Calculated properties

compound & symmetry & case & method & remark & result & measured \\
\hline
orthorhombic GeS & - & two-dimensional crystal, 1-layer & PBEsol & - & valence band maximum below the vacuum level 4.99 eV & GeS (orthorhombic (GeS-type, Pnma)): ionisation energy 5.7 eV (photoemission) \\
Pb$_{2}$BiSbS$_{6}$ & C2/m & - & PET-MAD-S 1.6 (machine-learned potential) & - & maximum phonon frequency at Γ (simulation cell) 312.2 cm⁻¹ & - \\
rock-salt LiCl & Fm-3m & (110) surface, 3.6 Å film & HSE06@PBE & - & valence band maximum below the vacuum level 8.03 eV & - \\
CaB$_{6}$ & Pm$\bar{3}$m & neutral boron monovacancy (V$_{B}$), 56-atom simulation cell, B-rich chemical potentials & PBE+D2 & doubtful: it includes the strain energy of another functional's geometry & E$_{f}$ 4.72 eV & - \\
GaAl$_{2}$As$_{3}$ & Cm & - & r2SCAN & - & cell parameter a 13.31 Å; b-axis length 4.011 Å; lattice parameter c 11.34 Å & - \\
chalcopyrite ZnSnP2 & I-42d & (110) surface, 4.0 Å film & PBE & - & γ$_{surf}$ 0.60 J/m2 & - \\
Ti$_{4}$CN$_{3}$ & C2/m & - & PBEsol & - & density of states N(E) averaged over approximately E$_{F}$ ± 0.2 eV 0.359 states/eV per atom & - \\
BAl$_{2}$P$_{2}$As & Imm2 & (100) facet, 3.7 Å thick film & SCAN & doubtful: it includes the strain energy of another functional's geometry & γ$_{surf}$ 0.79 J/m2 & - \\
Zn$_{4}$Se$_{3}$S & P$\bar{4}$3m & - & LDA & doubtful: it includes the strain energy of another functional's geometry & mixing enthalpy with respect to F$\bar{4}$3m ZnSe and F$\bar{4}$3m ZnS 7.456 meV per atom & - \\
Si$_{3}$N$_{4}$ & - & (0001)-oriented slab, approx. thickness 7 Å, Sb instead of the outermost N & LDA & - & valence band maximum below the vacuum level 5.42 eV & - \\
In$_{2}$AlGaP$_{3}$As & Cm & - & PBE & - & shear sound speed (polycrystalline) 2.946 km s⁻¹; elastic-constant Debye temperature T$_{D}$ 337.2 K & - \\
Zn$_{3}$S$_{2}$Se & Cm & neutral zinc monovacancy (V$_{Zn}$) (site 1 of 6), simulation box of 36 atoms & LDA & doubtful & cell spin magnetic moment 0.069 μ_B & - \\
VCrBr$_{3}$Cl$_{3}$ & - & two-dimensional crystal & HSE06 & - & computed energy gap 2.68 eV & - \\
PdAu$_{3}$ & - & (111)-oriented slab, approx. thickness 9 Å, Cd instead of the outermost Au & PBEsol & - & computed energy gap 0.00 eV & - \\
rock-salt ScN & Fm$\bar{3}$m & - & r2SCAN & - & computed energy gap 0.33 eV & band gap 0.9 eV \\
In2Ga2SbP3 & Cmm2 & - & MACE-MPA-0 (machine-learned potential) & - & polycrystalline P-wave velocity 4.636 km s⁻¹; shear sound speed (polycrystalline) 2.475 km s⁻¹; elastic-constant Debye temperature T$_{D}$ 278.4 K & - \\
Na$_{2}$TaNbO$_{6}$ & R$\bar{3}$ & neutral sodium-on-tantalum antisite defect (Na$_{Ta}$), pure-element reservoirs, 40-atom supercell & PET-OMat-S (machine-learned potential) & - & E$_{f}$ 13.60 eV & - \\
HfTi$_{2}$C$_{3}$ & P$\bar{3}$m1 & - & PBE & - & density of states N(E) averaged over approximately E$_{F}$ ± 0.4 eV 0.163 states/eV per atom & - \\
Hg$_{2}$ZnTe$_{3}$ & Cc & - & PBEsol & - & calculated density 7.323 g cm⁻³; mean nearest-neighbour distance 2.693 Å; cell parameter a 7.769 Å; b-axis length 13.51 Å; lattice parameter c 7.779 Å; conventional unit-cell parameter β 109.3 deg & - \\
HfTi$_{2}$N$_{3}$ & I4/mmm & neutral titanium monovacancy (V$_{Ti}$), simulation box of 30 atoms & PBEsol & - & density of states N(E) averaged over approximately E$_{F}$ ± 0.4 eV 0.291 states/eV per atom & - \\
Ba2PbHfO6 & Fm-3m & - & PBEsol & - & mean atomic volume 14.9 Å³/atom & - \\
Ru$_{3}$Rh$_{2}$NiAl$_{6}$ & C2/m & neutral aluminum monovacancy (V$_{Al}$) (next to 2 Ni, 2 Rh and 4 Ru), pure-element reservoirs, 24-atom supercell & AM05 & doubtful: it includes the strain energy of another functional's geometry & E$_{f}$ 4.42 eV & - \\
MnFe$_{6}$Co & Amm2 & neutral cobalt-on-iron antisite defect (Co$_{Fe}$) (site 4 of 4), pure-element reservoirs, 32-atom supercell & MACE-MPA-0 (machine-learned potential) & - & E$_{f}$ -0.02 eV & - \\
PtPd$_{3}$Si$_{2}$Ge$_{2}$ & Cmc2$_{1}$ & - & PBE & doubtful: it includes the strain energy of another functional's geometry & mixing enthalpy with respect to Cmc21 PtPd$_{3}$Si$_{4}$ and Cmc21 PtPd$_{3}$Ge$_{4}$ 11.23 meV per atom & - \\
Ge$_{5}$Si$_{2}$C & P3m1 & (11$\bar{2}$0) facet, 7.5 Å thick film & PBE & - & computed direct band gap 0.309 eV & - \\
Ga$_{2}$AlN$_{3}$ & Imm2 & neutral aluminum-on-gallium antisite defect (Al$_{Ga}$), simulation box of 30 atoms & PBEsol & - & average outward displacement of the defect's nearest neighbors -0.048 Å; largest displacement magnitude among host-lattice atoms 0.049 Å & - \\
SiGe & Pnma & (001) facet, 10.3 Å thick hydrogen-passivated film & PBE & - & film thickness t between the outermost non-hydrogen atom centers 7.933 Å; smallest separation between two non-hydrogen atoms 2.375 Å & - \\
In$_{4}$PAs$_{3}$ & R3m & neutral arsenic monovacancy (V$_{As}$) (site 3 of 3), pure-element reservoirs, 32-atom supercell & PBE & doubtful: it includes the strain energy of another functional's geometry & E$_{f}$ 1.93 eV & - \\
NbMoS$_{4}$ & Cm & - & rVV10 & - & mean atomic volume 19.1 Å³/atom & - \\
orthorhombic ZnSiN2 & Pna21 & (010) surface, 12.6 Å film & HSE06@PBE & - & conduction band minimum below the vacuum level 3.21 eV & - \\
InAlAsSb & R3m & (11-20) surface, 6.5 Å film & PBE & - & mean nearest-neighbour distance 2.597 Å; vertical distance between the film's topmost and bottommost nuclei 5.245 Å; separation of the closest pair of atoms 2.486 Å & - \\
Pd$_{2}$Ga & Pnma & (001) facet, 3.9 Å thick film & PBEsol & - & γ$_{surf}$ 1.73 J/m2 & - \\